Computed values

## 2H-CuScO$_2$
r2SCAN with the gap of HSE06, with independent particles results
highest principal long-wave refractive index: 2.24
energy of the single oscillator that stands for its dispersion: 6.4 eV

## As1 F1 Ni2 O4 (Cc)
r2SCAN+U results
shear modulus: 51 GPa
Young's modulus: 135 GPa

## Li2Ni3TiO8 (P212121)
r2SCAN+U results
free path beyond which half of the heat is carried at 300 K by the Boltzmann equation in r2SCAN+U: 107.6 nm
share of the heat-carrying phonons' scattering that is by four-phonon collisions at 300 K by the Boltzmann equation in r2SCAN+U: 3.0 %

## KCo$_2$Al$_8$Si (potassium cobalt aluminum silicide) (Cmmm)
r²SCAN results
shear modulus: 70 GPa
Young's modulus: 167 GPa

## intermetallic MgAg$_4$ (I4/m)
isotropic Eliashberg theory in r2SCAN results
superconducting temperature by isotropic Eliashberg theory in r2SCAN: 0.0 K

## Ag$_3$TaTe$_4$ (silver tantalum telluride) (P$\bar{4}$3m), temperature: 300
Boltzmann equation in r2SCAN+rVV10 results
mean lattice thermal conductivity at 300 K by the Boltzmann equation in r2SCAN: 2.23 W/(m K)
lattice thermal conductivity in its worst direction at 300 K by the Boltzmann equation in r2SCAN: 2.23 W/(m K)
ratio of the best direction's lattice thermal conductivity to the worst's at 300 K by the Boltzmann equation in r2SCAN: 1.00
mean width of the phonons, as a share of their frequency, at 300 K by the Boltzmann equation in r2SCAN: 2.13 %
share of the lattice thermal conductivity that is tunnelling between modes at 300 K by the Boltzmann equation in r2SCAN: 2.32 %

## B2 O6 Sb1 Sc1 (R$\bar{3}$)
r²SCAN results
net moment: 0.00 μB/atom

## Ag3Sn5P6 (I-43m)
HSEsol results
energy of formation: -0.04 eV/atom

## Po1 Ru1 Se1 (Pca2$_1$)
HSE06 results
calculated least direct gap: 0.94 eV

## WS$_2$ (tungsten sulfide) (P$\bar{6}$2c)
r2SCAN with independent particles and HSE06's gap, at long wavelengths results
long-wave birefringence by independent particles: 0.635
long-wave refractive index by independent particles: 3.27
experimental value: WS2 (P63/mmc): size of the birefringence = 1.31 (roughly, optically negative, for light of 1,550 nm, by spectroscopic ellipsometry, on exfoliated multilayer flakes); WS2 (layered, uniaxial, P63/mmc): refractive index = 2.44 (at 1550 nm, along c, spectroscopic ellipsometry)

## C2 Ca1 Cd1 N4 (R$\bar{3}$m), wavelength: 248, thickness: 2000, diameter: 50, bias: 3, gap: HSE06, bands: semilocal
a photodiode's simulation (drift-diffusion, with HSE06's gap and AMSET on r2SCAN's bands) results
photodiode bandwidth: 1.29 GHz
quantum efficiency at 248 nm: 91 %
bandwidth-efficiency product: 1.18 GHz
saturation current density: 244.8 A/cm²

## MgGa$_2$Te$_4$ (magnesium gallium telluride) (P$\bar{4}$2m)
r2SCAN+rVV10 results
volume: 31.8 Å³/atom

## intermetallic Ta$_3$Re (P4/mmm), spin-orbit: if heavy
the bands' velocities (r2SCAN, with PBEsol's spin-orbit correction) results
plasma energy in r2SCAN, with any correction for spin-orbit coupling: 6.64 eV

## Cd1 Ga1 Rb2 Se4 Tl1 (P2$_1$2$_1$2$_1$)
r²SCAN results
bulk modulus: 17 GPa

## Ti$_4$MoC$_5$ (titanium molybdenum carbide) (I4/m), spin-orbit: if heavy
r²SCAN results
logarithmic mean energy of the phonons that couple in r2SCAN, with any correction for spin-orbit coupling: 26.5 meV
London penetration depth without defects in r2SCAN, with any correction for spin-orbit coupling: 58 nm
coherence length without defects in r2SCAN, with any correction for spin-orbit coupling: 73 nm
spread of the superconducting gap over the Fermi surface in r2SCAN, with any correction for spin-orbit coupling: 59 %
product of λ and the phonons' mean square energy in r2SCAN, with any correction for spin-orbit coupling: 1212 meV²

## Zr2BAs (P63/mmc)
r²SCAN results
shear modulus: 90 GPa
Young's modulus: 224 GPa